Computed values

DFT (r2SCAN) run on Sc4PtCo2Ga in R-3m finished: elastic constant C13 = 55.40 GPa, elastic constant C33 = 214.3 GPa, elastic constant C44 = 59.18 GPa, highest spin magnetic moment among all atomic sites = 1.565 μB, ν_VRH = 0.252, vL (polycrystal) = 5.308 km/s
DFT (PBEsol) run on U4ReOsAl6 in P-3m1, +3% uniaxial strain along [0001] finished: atomic volume = 17.9 A^3/atom
DFT (PBEsol) run on CaMn2Sb2 in P-3m1 (remark: not the ground state; doubtful) finished: magnetic moment per atom = 1.22 μ_B/atom
DFT (PBEsol) run on CsBe2I5 in C2 finished: calculated smallest valence-to-conduction band gap at the same k-point = 3.868 eV
BEEF-vdW run on AgZnTe2 in Fdd2 finished: electronic DOS in a window of about ±0.4 eV centered on the Fermi energy = 0.585 states/eV per atom
hybrid DFT (HSE06) run on CrGaF6 in R-3 finished: lattice parameter along the a axis = 5.090 Å, unit cell dimension c = 13.17 Å, mass density = 3.973 g cm⁻³, nearest-neighbor distance averaged over all atoms = 1.898 Å
DFT (PBEsol) run on Cu9Ni2Au in P4/mmm finished: atomic volume = 11.7 A^3/atom
r²SCAN+D3(BJ) run on La2SnBr2 in R-3m finished: enthalpy of formation = -1.78 eV per atom
r²SCAN+rVV10 run on As4Se2S3 in C2/c finished: photon energy at which the absorption coefficient reaches 10 μm⁻¹ = 1.745 eV, 589 nm reflectivity = 35.23 %, real part of the complex refractive index at 589 nm = 3.673, real part of the complex refractive index at 193 nm = 1.933, extinction coefficient at 193 nm = 1.786
DFT (r2SCAN) run on MnO in R3m (remark: not the ground state) finished: electronic DOS in a window of about ±0.2 eV centered on the Fermi energy = 0.052 states/eV per atom, spin polarization near the Fermi level = 100 %, highest spin magnetic moment among all atomic sites = 4.498 μB [experiment: MnO (Fm-3m): ordered moment = 4.61 μB (for Mn, at 2 K, by neutron diffraction, on a powder)]
MACE-MPA-0 (machine-learned potential) run on CoTiAl6 in P-6m2 finished: elastic constant C44 = 54.69 GPa, ν_VRH = 0.312, vL (polycrystal) = 7.214 km/s, transverse acoustic velocity vT in polycrystalline form = 3.773 km/s, Debye temperature from elastic constants = 504.1 K
hybrid DFT (HSE06) run on Na2Li2MgZnTe4 in Cm, +3.6% uniaxial strain along [010], other dimensions held finished: me* = 0.19 m_0
BEEF-vdW run on Y4AuAl3 in Pmm2 finished: atomic volume = 24.5 A^3/atom
DFT (PBEsol) run on ZnAt2 in I-42d (remark: without LO-TO splitting) finished: highest Γ-point phonon frequency = 167 1/cm
DFT (PBEsol) run on CaRhCoP2 in I-4m2 finished: electronic DOS in a window of about ±0.2 eV centered on the Fermi energy = 0.630 states/eV per atom, spin polarization near the Fermi level = 12.14 %, VRH shear modulus G = 79.12 GPa, modulus of elasticity (Hill average) = 197.2 GPa, elastic constant C11 = 227.8 GPa, elastic constant C12 = 64.85 GPa
HSE06+BSE run on RbAgSiCl6 in P312 finished: ground-state direct-exciton binding energy = 1.371 eV, 589 nm reflectivity = 8.169 %, real part of the complex refractive index at 589 nm = 1.800